Calculated properties

With r²SCAN, we obtain for fcc Fe a magnetization M of 2.82 μB per atom. Measurements on Fe (fcc, Fm-3m) find a saturation moment per atom of 2.5 μB (film, metastable fcc, epitaxial, high-spin, lattice constant 3.65 A). With rev-vdW-DF2, we obtain for ordered W₀.₅Mo₀.₅S₀.₇₅Te₁.₂₅ [Pm, No. 6] (-3.6% biaxial strain in the (001) plane, other dimensions held) a mean in-plane stress (negative in compression) of -8.474 GPa. Calculations on double perovskite WMnBa₂O₆ with PBE+U yield a magnetization M of 0.00 μB per atom. With PET-OMat-S (machine-learned potential), we obtain for Al₂Ga₄P₃As₃ [Cm, No. 8] a polycrystalline shear modulus in the Voigt-Reuss-Hill approximation of 43.04 GPa, an isotropic Young's modulus in the Voigt–Reuss–Hill (VRH) scheme of 107.0 GPa, a Hill-averaged Poisson ratio of 0.242, an empirical-model Hv of 6.499 GPa, a polycrystalline P-wave velocity of 5.594 km/s and an aggregate shear-wave velocity V_S of 3.261 km/s. With PBE, we obtain for β-Si₃N₄ a hole effective mass (harmonic mean over directions) of 1.039 m_e. With MACE-MPA-0 (machine-learned potential), we obtain for ordered Si₀.₅Ge₀.₅ [Pmma, No. 51] (-1.2% biaxial strain in the (100) plane) an atomic volume of 21.3 Å³ per atom. Calculations on LiAgGa2 [Fm-3m] (on the lattice of LiPdGa2) with vdW-DF2 yield a min. optical phonon freq. at Γ (imag. as negative) of 124.6 cm⁻¹. With BLYP, we obtain for Al₂CuPt [P4mm, No. 99] an atomic volume of 15.6 Å³ per atom. Calculations on wurtzite GaAs with GW (G0W0 from PBE) yield a calculated lowest direct bandgap of 0.838 eV. As measured, GaAs (F-43m) has a band gap of 1.43 eV (bulk). Calculations on InLiO₂ [I4₁/amd, No. 141] with LDA+SOC yield an electron band mass of 0.29 m_e. With HSE06@PBE, we obtain for trigonal GeSb₄Te₇ (+1.5% biaxial strain in the (0001) plane) (remark: doubtful: the step to a band edge, which was taken from another method's bands, may not hold here) a calculated lowest direct bandgap of 0.194 eV. Calculations on Ti2MnRh [P4/mmm] with PBEsol yield a mass density of 7.821 g/cm³, an average distance from each atom to its closest neighbor of 2.569 angstrom, a unit-cell edge length a of 2.986 angstrom, a c of 6.037 angstrom and an avg. NN distance at the Rh site (8 neighbors) of 2.651 angstrom. With PBEsol, we obtain for ordered Ta₀.₅Nb₀.₅C [P6̄, No. 174] a mass density of 10.38 g/cm³, an average distance from each atom to its closest neighbor of 2.156 angstrom, a unit-cell edge length a of 5.243 angstrom, a c of 6.004 angstrom and an avg. NN distance at the C site (5 neighbors) of 2.176 angstrom. With LAK, we obtain for ordered Hf₀.₅Ti₀.₅B₂ [P6/mmm, No. 191] (+1.2% uniaxial strain along [0001]) a D(E) averaged from about 0.2 eV below to about 0.2 eV above E_F of 0.115 states/eV per atom, an elastic strain energy of 1.874 meV per atom and an applied uniaxial stress (σ > 0 for tension) of 5.065 GPa. With PBE, we obtain for Cd₃SSe₂ [I4̄m2, No. 119] a formation energy of -0.67 eV per atom. With PBEsol, we obtain for SnMg₃Se₂Te₂ [Pmmm, No. 47] a formation energy of -0.80 eV per atom. Calculations on fcc Ni with r²SCAN yield an elastic stiffness constant C12 of 171.1 GPa, an elastic stiffness constant C44 of 144.2 GPa, a largest atomic spin magnetic moment of 0.766 μB, a Hill-averaged Poisson ratio of 0.289, a polycrystalline P-wave velocity of 6.201 km/s and an aggregate shear-wave velocity V_S of 3.375 km/s. In experiments on Ni (Fm-3m), the C12 is 152 GPa (fcc, single crystal), the C44 is 124.7 GPa (cubic, single crystal, 298 K), the ordered moment is 0.6 μB (for Ni, reduced to saturation at 0 K), the Poisson's ratio is 0.31 (fcc), the longitudinal speed of sound is 5608 m/s (293 K, unmagnetised, soft) and the transverse speed of sound is 3 km/s (isotropic). Calculations on Cu₄Pt [R3̄m, No. 166] (+0.5% biaxial strain in the (0001) plane) with SevenNet-l3i5 (machine-learned potential) yield an atomic volume of 13.0 Å³ per atom. With HSE06@PBE, we obtain for LiAgF2 [Pmn21] a calculated band gap of 2.93 eV. Calculations on ordered W₀.₇₅Mo₀.₂₅O₃ [I4mm, No. 107] (+1.2% biaxial strain in the (001) plane) with PBEsol (remark: doubtful) yield a hole effective mass (harmonic mean over directions) of 1.695 m_e. With PBEsol, we obtain for ZrPbSr₂O₆ [P4/mmm, No. 123] an atomic volume of 14.6 Å³ per atom. Calculations on zinc-blende AlAs (-3% biaxial strain in the (001) plane) with MACE-MPA-0 (machine-learned potential) yield an atomic volume of 22.8 Å³ per atom. Experiment gives unstrained AlAs (F-43m) a volume of 22.67 Å³/atom (diffraction). With LAK, we obtain for PbSiBi₂ [P3m1, No. 156] (remark: doubtful) a D(E) averaged from about 0.2 eV below to about 0.2 eV above E_F of 0.214 states/eV per atom. Calculations on SnTi₂Pb₃O₉ [Pm, No. 6] (+2.25% biaxial strain in the (001) plane, other dimensions held) with PBEsol yield a hole effective mass (harmonic mean over directions) of 0.654 m_e, an elastic strain energy of 10.76 meV per atom and a mean in-plane stress (negative in compression) of 5.917 GPa.